Computed values

ThCr2Si2-type NdCo2P2 by r2SCAN+SOC → near-Fermi-level density of states (DOS, window half-width ≈ 0.2 eV) 0.407 states/eV per atom, largest local spin magnetic moment μ_spin 2.680 μB, maximum absolute local orbital moment 0.593 μB; vs lab value: ordered moment 2.78 μB (for Nd, 2 K, neutron powder diffraction)
BaCoS2O8 [C2/m] by TM → reflectance at 589 nm 7.622 %, RI at 589 nm 1.763, 589 nm extinction coefficient 0.005, RI at 193 nm 2.104, 193 nm extinction coefficient 0.196
CaAu2GaAl [P4/nmm, no. 129], (1 0 0)-oriented surface, 4.3 Å thick film by r2SCAN → mean nearest-neighbour distance 2.604 Å, vertical distance between the film's topmost and bottommost nuclei 2.886 Å, shortest interatomic contact 2.482 Å
BaAg2Sb2 [P4/nmm, no. 129] by HSE06 → calculated bandgap energy 0.00 eV
Mg2Cd3STe4 [R3m] by HSE06 → calculated bandgap energy 1.76 eV
ScPb2BiO6 [P2_1/c, no. 14] by PBEsol (remark: without LO-TO splitting) → highest-frequency Γ mode without LO–TO splitting 660 1/cm
HfTiW14 [Cmmm] by HSE06 → near-Fermi-level density of states (DOS, window half-width ≈ 0.4 eV) 0.390 states/eV per atom
Sc4PdAg3 [P4/mmm, no. 123], (1 1 0)-oriented surface, 11.8 Å thick film by r2SCAN → mean nearest-neighbour distance 2.831 Å, vertical distance between the film's topmost and bottommost nuclei 9.605 Å, shortest interatomic contact 2.664 Å
Sc2BiSbTe6 [P1, no. 1], As-for-Te substitution (site 4 of 6), substitution level 1/18 by HSE06+D3(BJ) → calculated E_gap (HOMO-LUMO) 0.487 eV, net magnetic moment of the simulation cell (spin only) 1 μB, largest local spin magnetic moment μ_spin 0.318 μB
TiSnS3Se, sheet by r2SCAN (remark: doubtful) → ionization energy 6.45 eV
LaPd4Al2 [I4/mmm, no. 139] by LDA (remark: doubtful: it includes the strain energy of another functional's geometry) → E_f -0.83 eV per atom
Sc4CoRu3C8 [I-42m, no. 121] by HSE06 → calculated bandgap energy 0.00 eV
Heusler ErAg2In, (1 1 0)-oriented surface, 4.9 Å thick film by r2SCAN → surface energy per unit area 0.98 J/m2
Mg2STe [R3m], (11-20) surface, 6.4 Å film by r2SCAN+D4+SOC → ionization energy 5.72 eV
Bi3SbS3Te3 [Cm], neutral Te-on-S antisite (next to 3 Bi and 3 Sb), 30-atom cell, from the pure elements by HSE06+D3(BJ) (remark: doubtful: it includes the strain energy of another functional's geometry) → formation energy E_f 0.35 eV
Zr2NiAl8 [P4/mmm] by PBEsol → near-Fermi-level density of states (DOS, window half-width ≈ 0.4 eV) 0.382 states/eV per atom
Mg2Pb2SnS5 [R-3m] by r2SCAN → calculated min. direct gap 0.783 eV
VTa2NbC4 [R3m, no. 160] by HSE06 → near-Fermi-level density of states (DOS, window half-width ≈ 0.2 eV) 0.318 states/eV per atom
FeIr6Pt [P4/mmm, no. 123], neutral Ir vacancy (next to 8 Ir and 4 Pt), supercell of 32 atoms by HSE06 → near-Fermi-level density of states (DOS, window half-width ≈ 0.4 eV) 0.686 states/eV per atom, spin polarization around the Fermi energy 0.44 %, net magnetic moment of the simulation cell (spin only) 13.94 μB, largest local spin magnetic moment μ_spin 3.645 μB
copper indium disulfide (CuInS2) [Pnma, no. 62], (1 0 0)-oriented surface, 12.8 Å thick film by HSE06 → ionization energy 6.46 eV; vs lab value: CuInS2 (I-42d): ionisation energy 5.05 eV
Sb6S4Se2Te3 [Cm, no. 8] by PET-MAD-S 1.6+D3(BJ) (machine-learned potential) → lowest optical phonon frequency at Γ (imaginary shown as negative) 27.81 1/cm
beryllium monoxide (BeO) [Pm-3n, no. 223], F-for-O substitution, substitution level 1/24 by HSE06 → calculated widest band gap in the vicinity of the Fermi level 6.636 eV, calculated E_gap (HOMO-LUMO) 0.000 eV; vs lab value: undoped BeO (wurtzite, P63mc): band gap 10.6 eV
NbFeS5 [P21/m], sheet, 2 layers by rVV10 → calculated bandgap energy 0.00 eV
Ti5WCo4 [P4/mmm, no. 123], (1 1 0)-oriented surface, 8.5 Å thick film by PBEsol → near-Fermi-level density of states (DOS, window half-width ≈ 0.2 eV) 0.968 states/eV per atom
PtNi3 [I4/mmm, no. 139], (1 0 0)-oriented surface, 5.4 Å thick film by EAM (force field) → surface energy per unit area 2.30 J/m2
AgGaPtO4 [Imma, no. 74], Cd-for-Ag substitution, substitution level 1/4 by PBEsol → calculated widest band gap in the vicinity of the Fermi level 0.623 eV, calculated E_gap (HOMO-LUMO) 0.000 eV
AlBNP [Pmc2_1, no. 26], C-for-N substitution, substitution level 1/8 by MACE-MPA-0+D3(BJ) (machine-learned potential) → substitution energy E_sub 2.23 eV
Ti4AlC3 [P6_3/mmc, no. 194], B-for-C substitution (site 1 of 2), 16.7% B-doped by LDA → near-Fermi-level density of states (DOS, window half-width ≈ 0.4 eV) 0.392 states/eV per atom
La6InSn2 [P-62m, no. 189] by SG4 → near-Fermi-level density of states (DOS, window half-width ≈ 0.2 eV) 1.462 states/eV per atom
β-B3Si by PBEsol → E_f -0.04 eV per atom
HfNH [F-43m, no. 216], (1 1 0)-oriented surface, 8.7 Å thick film by r2SCAN → CBM depth below vacuum 2.69 eV
A15 Ta3Au [Pm-3n], V substituting for Au, 6.25% V by HSE06 → near-Fermi-level density of states (DOS, window half-width ≈ 0.4 eV) 0.785 states/eV per atom